{"compound": "LiGe", "space_group": "Imma", "method": "r²SCAN", "volume [Å³/atom]": 17.0, "experimental value": "LiGe (I41/a): volume = 17.23 Å³/atom (293 K, diffraction)"}
{"compound": "YGaN₂", "space_group": "I4̄2d", "method": "r²SCAN", "density [g/cm³]": 5.84, "energy above competing phases [meV/atom]": 248, "cohesive energy [eV/atom]": 5.19}
{"compound": "PbSn₃Se₄", "space_group": "Pm", "method": "r2SCAN+rVV10", "net magnetic moment [μB/atom]": 0.00}
{"compound": "Li7Nb7WO24", "space_group": "R3", "method": "r2SCANh", "static dielectric constant": 20.3}
{"compound": "Ca₃As₂O₆", "space_group": "P2₁/c", "method": "G0W0 with spin-orbit coupling", "calculated band gap [eV]": 5.97}
{"compound": "Hf₄C₃N", "space_group": "Pm3̄m", "method": "r²SCAN", "width of the hyperbolic range of photon energy [eV]": 0.00, "chroma C*": 2, "lightness L*": 64, "redness a*": 1, "yellowness b*": 0.0, "least plasma energy over polarisations [eV]": 5.03}
{"compound": "CsHgAlTe₃", "space_group": "P2₁/c", "method": "HSE", "calculated band gap [eV]": 2.68}
{"compound": "Pt₂HfO₆", "space_group": "P3̄1m", "system": "temperature: 300, mass of: Hf, mass: 48.0", "method": "Boltzmann equation in r2SCAN, with Hf's mass set to 48", "mean lattice thermal conductivity at 300 K by the Boltzmann equation in r2SCAN, with one element's mass changed [W/(m K)]": 37.09, "lattice thermal conductivity in its best direction at 300 K by the Boltzmann equation in r2SCAN, with one element's mass changed [W/(m K)]": 42.85, "lattice thermal conductivity in its worst direction at 300 K by the Boltzmann equation in r2SCAN, with one element's mass changed [W/(m K)]": 25.56, "ratio of the best direction's lattice thermal conductivity to the worst's at 300 K by the Boltzmann equation in r2SCAN, with one element's mass changed": 1.68, "mean lattice thermal conductivity with one isotope of each element at 300 K by the Boltzmann equation in r2SCAN, with one element's mass changed [W/(m K)]": 37.48, "mean width of the phonons, as a share of their frequency, at 300 K by the Boltzmann equation in r2SCAN, with one element's mass changed [%]": 0.60}